TlBiS2 (R-3m): theory against experiment

Lattice thermal conductivity at 300 K
- calculated, r²SCAN+rVV10: 1.2 W/(m K)
- calculated, PET-MAD-S 1.6 (machine-learned potential): 1.035 W/(m K)
- calculated, r2SCAN meta-GGA: 0.991 W/(m K)
- calculated, DFT (PBEsol): 1.237 W/(m K)
- measured: 0.875 W/(m K) (thermal conductivity, 300 K)

Band gap
- calculated, HSE06 with spin-orbit coupling, on the r²SCAN+rVV10 structure: 0.26 eV
- calculated, mBJ, on the r²SCAN+rVV10 structure: 0.96 eV
- calculated, DFT-LDA: 0.00 eV
- calculated, mBJ: 1.08 eV
- calculated, GW (G0W0@PBE): 0.54 eV
- calculated, GW (G0W0@PBEsol): 0.82 eV
- calculated, DFT (PBE): 0.47 eV
- calculated, PBE0@PBE: 1.10 eV
- calculated, r2SCAN meta-GGA: 0.72 eV
- calculated, r²SCAN+D4: 0.73 eV
- calculated, GW (G0W0@r²SCAN): 0.93 eV
- calculated, HSE06 hybrid DFT: 0.84 eV
- calculated, DFT (PBEsol): 0.17 eV
- calculated, PBE0: 1.56 eV
- measured: 0.4 eV

Lattice constant c
- calculated, optB86b-vdW: 22.02 Å
- calculated, PBE0: 22.34 Å
- calculated, DFT (PBE): 22.33 Å
- calculated, r²SCANh: 22.3 Å
- calculated, r2SCAN meta-GGA: 22.27 Å
- calculated, DFT (PBEsol): 21.71 Å
- calculated, r²SCAN0: 22.34 Å
- calculated, RPBE: 22.86 Å
- calculated, DFT-LDA: 21.3 Å
- calculated, HSEsol: 21.91 Å
- calculated, vdW-DF2: 22.91 Å
- calculated, vdW-DF-cx: 21.93 Å
- calculated, HSE06 hybrid DFT: 22.3 Å
- calculated, optB88-vdW: 22.16 Å
- measured: 21.872 Å (295 K, diffraction)
- measured: 21.9 Å (x-ray diffraction)
- measured: 21.93 Å (X-ray diffraction)

Melting point
- calculated, r2SCAN meta-GGA: 1019 K
- measured: 1013 K

Volume
- calculated, DFT (PBEsol): 26.14 Å³/atom
- calculated, WC: 26.05 Å³/atom
- calculated, DFT (PBE): 27.86 Å³/atom
- calculated, vdW-DF2: 30.31 Å³/atom
- calculated, DFT-LDA: 25.24 Å³/atom
- calculated, PBE0: 27.33 Å³/atom
- calculated, HSE06 hybrid DFT: 27.29 Å³/atom
- calculated, B3LYP: 29.04 Å³/atom
- calculated, vdW-DF3-opt2: 26.89 Å³/atom
- calculated, r2SCAN meta-GGA: 27.3 Å³/atom
- calculated, revPBE: 28.85 Å³/atom
- calculated, MS2: 26.87 Å³/atom
- calculated, BEEF-vdW: 28.66 Å³/atom
- calculated, rev-vdW-DF2: 27.6 Å³/atom
- measured: 26.59 Å³/atom (295 K, diffraction)

Lattice constant a
- calculated, HSE06 hybrid DFT: 4.117 Å
- calculated, rVV10: 4.175 Å
- calculated, BLYP: 4.259 Å
- calculated, PBE0: 4.117 Å
- calculated, DFT (PBE): 4.156 Å
- calculated, rev-vdW-DF2: 4.125 Å
- calculated, optB88-vdW: 4.147 Å
- calculated, PBE+D3: 4.098 Å
- calculated, revTPSS: 4.103 Å
- calculated, DFT (PBEsol): 4.084 Å
- calculated, revPBE: 4.194 Å
- calculated, LAK: 4.21 Å
- calculated, OFR2: 4.087 Å
- calculated, r2SCAN meta-GGA: 4.121 Å
- measured: 4.104 Å (295 K, diffraction)
- measured: 4.1 Å (x-ray diffraction)
- measured: 4.15 Å (rhombohedral)

Bulk modulus
- calculated, DFT (PBEsol): 47.63 GPa
- calculated, r2SCAN meta-GGA: 46 GPa
- calculated, r²SCAN+rVV10: 49 GPa
- calculated, PET-OMAD-S (machine-learned potential): 43.01 GPa
- measured: 37.6 GPa